Calculations on ZrSiO₄ (space group I4₁/amd, no. 141) with r²SCAN+D4 yield a computed E_gap of 5.27 eV. In the lab, it shows a band gap of 6.5 eV (body-centred tetragonal, approximate experimental value).
Calculations on Li₅BiI₂ (space group P6₃mc, no. 186) with r²SCAN+rVV10 yield an E_form of -0.95 eV per atom.
Calculations on CsSnBrCl₂ perovskite (space group P4/mmm, no. 123) with r²SCAN+rVV10 yield a magnetic moment of 0.00 μ_B/atom.
With r²SCANh, we obtain for FeO (space group C2/c, no. 15) a cell volume per atom of 10.0 Å^3/atom. Measurements on FeO (R-3m) find a volume of 10.07 Å³/atom (8 K, diffraction).
With DFT-PBE, we obtain for KIF4 (space group Pm-3m) a cell volume per atom of 27.1 Å^3/atom.
Calculations on Tl₂ZnCl₄ (space group I4̄2m, no. 121) with DFT-r2SCAN yield a computed E_gap of 2.57 eV.
With r²SCAN+U, we obtain for La₂NiVO₆ (space group R3̄, no. 148) a largest atomic magnetic moment of 1.68 μ_B, a saturation magnetic polarisation Js of 0.29 T and a lowest energy among non-FM spin configurations, referenced to FM of 9 meV per magnetic atom.
Calculations on LuZrNS (space group R3m) with DFT-PBE yield a modulus of rigidity (G) of 103 GPa and an elastic modulus (E) of 252 GPa.
Calculations on CsHfF₅ (space group P4/mmm, no. 123) with PBE0 yield a computed Eg (direct) of 9.46 eV, a ρ_calc of 4.31 g/cm³ and a decomposition energy (negative if stable) of 14 meV per atom.
Calculations on CaNiRhP2 (space group I4/mmm) with DFT-r2SCAN yield a bulk elastic modulus of 141 GPa.
Calculations on V₂FeC₂ (space group Cmcm, no. 63) with DFT-r2SCAN yield a largest atomic magnetic moment of 1.88 μ_B, a saturation magnetic polarisation Js of 0.49 T, an absolute value of the spin polarization at EF of 37 % and a lowest energy among non-FM spin configurations, referenced to FM of 22.4 meV per magnetic atom.
Calculations on LiCu₅Si₂ (space group P4/mmm, no. 123) with the RPA on formation and cohesion (on PBEsol's orbitals) yield a formation energy E_f at the RPA level of -0.11 eV per atom and an atomisation energy per atom within the random phase approximation (RPA) of 3.39 eV per atom.
With DFT-HSE06, we obtain for Cs₂LaCuBr₆ (space group Fm3̄m, no. 225) an E_form of -1.76 eV per atom.
With DFT-PBE, we obtain for TbAuSi (space group P6₃/mmc, no. 194) (remark: 4f levels left out) a computed E_gap of 0.00 eV.
With r²SCAN+rVV10, we obtain for HgAu₂Se₂ (space group C2/m, no. 12) an E_form of -0.10 eV per atom.
With DFT-PBE, we obtain for FeZr(BO3)2 (space group R-3) a largest atomic magnetic moment of 3.39 μ_B, a saturation magnetic polarisation Js of 0.00 T and a lowest energy among non-FM spin configurations, referenced to FM of -2 meV per magnetic atom.